When HfSnGe₂O₈ in Cmmm, #65 is calculated with SevenNet-0 (machine-learned potential), the E_form is -2.09 eV/atom. We ran r²SCAN on Ca₂ZrTiO₆ in P4/mmm, #123 and found that its E_form is -3.41 eV/atom. When YGaP₂ in P3m1, #156 is calculated with GGA-PBE, the E_form is -0.63 eV/atom. We ran MACE-MPA-0 (machine-learned potential) on Hf₃NbO₈ in Amm2, #38 and found that its E_form is -3.40 eV/atom. We ran r²SCAN on Al₄NP₂Sb in P4̄m2, #115 and found that its E_form is -0.55 eV/atom. We ran WC on Sn₂GeC in Pm, #6 and found that its E_form is 0.53 eV/atom. When In5Ga2SbAs6 in R3m is calculated with GGA-PBE (remark: doubtful: it includes the strain energy of another functional's geometry), the E_form is -0.21 eV/atom. When InGa₂Al₂Sb₅ in Imm2, #44 is calculated with TPSS (remark: doubtful: it includes the strain energy of another functional's geometry), the E_form is -0.11 eV/atom. We ran LDA on GeSc₂Se₂Te₂ in R3m, #160 and found that its E_form is -1.12 eV/atom. We ran GGA-PBEsol on NaVO₂S in P4/mmm, #123 and found that its E_form is -1.66 eV/atom. When In₂Al₄N₅As in P3m1, #156 is calculated with PET-OMAD-S (machine-learned potential) (remark: doubtful: it includes the strain energy of another functional's geometry), the E_form is -0.80 eV/atom. When Al₃Ga₂P₃As₂ in R3m, #160 is calculated with GGA-PBEsol, the E_form is -0.45 eV/atom. When InB₅N₅Sb in P3m1, #156 is calculated with LDA (remark: doubtful: it includes the strain energy of another functional's geometry), the E_form is -0.39 eV/atom. We ran r²SCAN on Hf3PtSi4 in Pm (remark: doubtful: it includes the strain energy of another functional's geometry) and found that its E_form is -0.62 eV/atom. We ran MACE-MPA-0 (machine-learned potential) on hafnium titanate in P2₁/m, #11 and found that its E_form is -3.40 eV/atom. Experimentally, HfTiO4 (orthorhombic alpha-PbO2 type, disordered, Pbcn) has a formation enthalpy of -2034 kJ/mol (powder, 298 K, oxide-melt solution calorimetry with tabulated oxide enthalpies). When AlNbAs₂Cl₂ in P2/m, #10 is calculated with rev-vdW-DF2, the E_form is -0.57 eV/atom.